formula & symmetry & case & theory & remark & result & experiment \\
\hline
ordered MgGe0.5Si0.5O3 & R3, No. 146 & - & PBE+D3(BJ) & - & hole mass (harmonic mean over directions) 2.118 m_e & - \\
Ca3CrN3 & P63/m, No. 176 & under 5 GPa & DFT (PBE) & - & net magnetic moment 0.12 μB/atom & - \\
B1 ScP & - & - & DFT (PBEsol) & - & volume 18.1 Å³/atom & volume 18.74 Å³/atom (diffraction) \\
ordered Sn0.5Si0.5C & P3m1, No. 156 & P3m1 site ordering, fraction of unlike pairs = 38% & PET-OMat-S (machine-learned potential) & - & volume 13.4 Å³/atom & - \\
KEuNi2As2 & P-3m1, No. 164 & - & DFT (PBEsol) & doubtful & density of states within about 0.2 eV of the Fermi level 1.173 states/eV per atom; spin polarisation near the Fermi level 35.00 % & - \\
ordered MnZr0.5Ti0.5O3 & R3, No. 146 & +1.5% axial strain along [1-100] at fixed cross-section & PBE+U & - & largest spin moment on one atom 4.546 μB & - \\
Hf3GeO8 & Cmmm, No. 65 & - & r2SCAN meta-GGA & - & lattice constant a 7.054 Å; lattice constant b 9.955 Å; lattice constant c 3.507 Å; density 9.927 g/cm³; mean distance to the nearest neighbour 2.123 Å; shortest distance from O to its first shell of neighbours 2.097 Å & - \\
ordered InSb0.25As0.75 & P-43m, No. 215 & - & DFT (PBE) & - & volume 31.3 Å³/atom & - \\
NaLiCoF4 & P4122, No. 91 & - & r2SCAN meta-GGA & - & net magnetic moment 0.00 μB/atom & - \\
ordered AgGa0.5Al0.5O2 & P-6m2, No. 187 & - & DFT (PBE) & - & volume 11.9 Å³/atom & - \\
PtCu2Al3 & P4/mmm, No. 123 & - & revPBE & - & theoretical band gap 0.00 eV & - \\
NaTl-type LiZn & Fd-3m & - & DFT-LDA & - & density of states within about 0.2 eV of the Fermi level 0.291 states/eV per atom; mean Fermi velocity 10.50 10⁵ m/s & - \\
AsGa2Al5N8 & P-42m, No. 111 & - & PET-MAD-S 1.6 (machine-learned potential) & - & volume 11.1 Å³/atom & - \\
Hf3Si3N8 & R3, No. 146 & under uniaxial strain of +2.25% in the [0001] direction & GLLB-SC & - & hole mass (harmonic mean over directions) 2.418 m_e & - \\
Ag2CuSn & Pmm2, No. 25 & under uniaxial strain of +1% in the [010] direction & DFT (PBEsol) & - & theoretical band gap 0.00 eV & - \\
Li4PCl & R-3m, No. 166 & (0001) plane strained biaxially by +2%, remaining dimensions unchanged & revPBE+D3(BJ) & - & mean electron effective mass 0.37 m_e & - \\
NbSiC2 & Pm & +3.6% biaxial strain in the (001) plane & DFT (PBEsol) & - & energy relative to the unstrained cell 25.29 meV/atom; mean in-plane stress, positive in tension 9.448 GPa & - \\
FeCo4 & C2/m, No. 12 & under uniaxial strain of +3% in the [100] direction & SCAN & - & net magnetic moment 1.95 μB/atom & unstrained Fe0.2Co0.8 (alloy): saturation moment per atom 1.95 μB \\
L10 NiFe & P4/mmm & at 15 GPa & DFT (PBEsol) & without LO-TO splitting & highest zone-center phonon frequency 336 cm-1 & - \\
CuAl2-type CrSb2 & I4/mcm, No. 140 & ferromagnetic (110) planes stacked antiferromagnetically & DFT (PBEsol) & - & density of states within about 0.4 eV of the Fermi level 0.686 states/eV per atom; largest spin moment on one atom 1.929 μB; energy relative to the ferromagnetic start 2.13 meV per Cr atom & CrSb2 (marcasite, Pnnm): ordered moment 1.94 μB (for Cr, neutron diffraction) \\
W4FeNiB4 & C2/m & +1.5% biaxial strain in the (100) plane & DFT (PBE) & - & density of states within about 0.2 eV of the Fermi level 0.395 states/eV per atom & - \\
MgZr2N3Cl & P4/mmm, No. 123 & - & DFT (PBEsol) & - & bulk modulus 166 GPa & - \\
WHfIr2O8 & Pmmm, No. 47 & - & DFT (PBE) & - & density 10.41 g/cm³; mean distance to the nearest neighbour 2.010 Å; lattice constant a 3.153 Å; lattice constant b 6.615 Å; lattice constant c 6.689 Å; mean distance from the Hf site to its 6 nearest neighbours 2.065 Å & - \\
ordered In0.375Ga0.625Se0.75S0.25 & P3m1, No. 156 & (0001) in-plane biaxial strain of -1% & r2SCAN+D3(BJ) & - & volume 25.2 Å³/atom & - \\
ordered Ge0.5Si0.5AlO3 & P-6m2, No. 187 & under 3 GPa & revPBE & - & density of states within about 0.2 eV of the Fermi level 0.165 states/eV per atom & - \\
ordered Ga0.5Al0.5As0.25P0.75 & Fmm2, No. 42 & - & PET-OMat-S (machine-learned potential) & - & formation energy -0.49 eV/atom & - \\
ordered In0.2Ga0.4Al0.4P & Imm2, No. 44 & - & DFT (PBE) & - & density 3.516 g/cm³; mean distance to the nearest neighbour 2.397 Å; lattice constant a 3.952 Å; lattice constant b 19.76 Å; lattice constant c 5.601 Å; mean distance from the P site to its 4 nearest neighbours 2.424 Å & - \\
K5NaSe3 & P-62m & - & DFT (PBEsol) & - & mean electron effective mass 0.25 m_e & - \\
CdSnN2 & R3m, No. 160 & - & MACE-MPA-0 (machine-learned potential) & - & bulk modulus 122 GPa & - \\
beta-TaRu & - & - & r2SCAN meta-GGA & - & formation energy -0.31 eV/atom & - \\
ScTaO4 & Cmmm, No. 65 & lattice parameters set to AlTaO4 values & HSE06 hybrid DFT & - & theoretical smallest direct gap 4.227 eV & - \\
InGa3Se4 & Cm & +1.5% uniaxial strain along [100] & PBE+D3(BJ) & - & hole mass (harmonic mean over directions) 0.204 m_e; energy relative to the unstrained cell 0.431 meV/atom; uniaxial stress, positive in tension 0.422 GPa & - \\